## intermetallic Sn₃Bi₂ (P3̄m1, No. 164)
DFT-PBEsol results
theoretical band gap: 0.00 eV

## AuCu3Sn4 (P2/m), +1% biaxial strain in the (001) plane
PW91 results
density of states within about 0.2 eV of the Fermi level: 0.328 states/eV per atom

## MnO₂ (manganese oxide) (I4/m, No. 87), spins ferromagnetic
DFT-PBE results
largest spin moment on one atom: 2.796 μB
measured: MnO2 (rutile, P42/mnm): ordered moment 2.34 μB (for Mn, neutron scattering)

## PbFe₂SnO₆ (lead iron tin oxide) (R3, No. 146)
DFT-PBE results
mean electron effective mass: 1.04 m_e

## Co₂NiSi₆ (cobalt nickel silicide) (I4/mmm, No. 139), +1% uniaxial strain along [110]
DFT-r2SCAN results
density of states within about 0.2 eV of the Fermi level: 0.235 states/eV per atom

## C3Si5 (Amm2)
PET-OMAD-S (machine-learned potential) results
remark: without LO-TO splitting
highest zone-center phonon frequency: 829 cm-1

## ScBi₂FeO₆ (scandium bismuth iron oxide) (R3, No. 146)
DFT-PBEsol results
formation energy: -1.85 eV/atom

## AgAuSn8 (C222)
DFT-PBE results
remark: doubtful: it includes the strain energy of another functional's geometry
formation energy: 0.00 eV/atom

## In₂GeSiO₇ (Cm, No. 8)
DFT (LDA) results
remark: doubtful
hole mass (harmonic mean over directions): 2.529 m_e

## ZrTiO4 (P-4m2)
DFT-PBE results
volume: 10.8 Å³/atom

## AlP (aluminum phosphide) (P6₃mc, No. 186), on the lattice of AlAs
PET-OMAD-S (machine-learned potential) results
shear modulus (Hill average): 40.13 GPa
Young's modulus (Hill average): 95.40 GPa
elastic constant C11: 108.8 GPa
elastic constant C12: 27.90 GPa
elastic constant C13: 17.16 GPa
elastic constant C33: 117.8 GPa

## MnS₂ (manganese sulfide) (Pnnm, No. 58)
SevenNet-l3i5 (machine-learned potential) results
volume: 14.2 Å³/atom
measured: MnS2 (Pa-3): volume 18.76 Å³/atom (diffraction)

## Al₃V₃P₈ (aluminum vanadium phosphide) (R3, No. 146)
PET-OMat-S (machine-learned potential) results
volume: 22.1 Å³/atom

## Ge₃Si₃N₈ (C2, No. 5), -1.2% biaxial strain in the (010) plane
DFT-PBE results
volume: 10.5 Å³/atom

## In₂Ga₅N₇ (indium gallium nitride) (I4̄m2, No. 119), +0.8% biaxial strain in the (001) plane
SevenNet-0+D3(BJ) (machine-learned potential) results
energy relative to the unstrained cell: 0.911 meV/atom
mean in-plane stress, positive in tension: 1.435 GPa

## Sn₂Mo₂SSe₇ (P3m1, No. 156), -0.8% biaxial strain in the (11-20) plane
DFT (LDA) results
density of states within about 0.4 eV of the Fermi level: 0.387 states/eV per atom

## Hf2SiN4 (Fd-3m)
PET-MAD-S 1.6 (machine-learned potential) results
volume: 11.4 Å³/atom

## YTaO₄ (yttrium tantalum oxide) (P4̄m2, No. 115)
PBE0@PBE results
theoretical smallest direct gap: 5.489 eV
measured: YTaO4 (C2/c): optical gap 5.0 eV (single crystal, absorption edge from Tauc plots of polarized transmittance)

## KLiNb₂Se₄ (potassium lithium niobium selenide) (P3̄m1, No. 164), +2% uniaxial strain along [11-20]
SevenNet-0 (machine-learned potential) results
energy relative to the unstrained cell: 2.006 meV/atom
uniaxial stress, positive in tension: 1.551 GPa

## Ta₂NbN₃ (tantalum niobium nitride) (Pmc2₁, No. 26)
DFT-PBE results
lattice constant a: 2.922 Å
lattice constant b: 9.063 Å
lattice constant c: 5.235 Å
density: 11.90 g/cm³
mean distance to the nearest neighbour: 2.087 Å

## MnP-type CoAs
DFT-PBE results
net magnetic moment: 0.13 μB/atom

## Rb₂IBr (P4/mmm, No. 123)
PBE+D3 results
theoretical smallest direct gap: 3.264 eV

## WNb2CrN4 (P-3m1)
DFT (LDA) results
remark: not the ground state
density of states within about 0.2 eV of the Fermi level: 0.393 states/eV per atom
largest spin moment on one atom: 0.000 μB

## ZrSiO₄ (I4₁/a, No. 88), on the lattice of ZrGeO4
DFT (LDA) results
theoretical band gap: 3.84 eV
measured: unstrained ZrSiO4 (I41/amd): band gap 7.1 eV (estimate from synchrotron-excited luminescence spectra)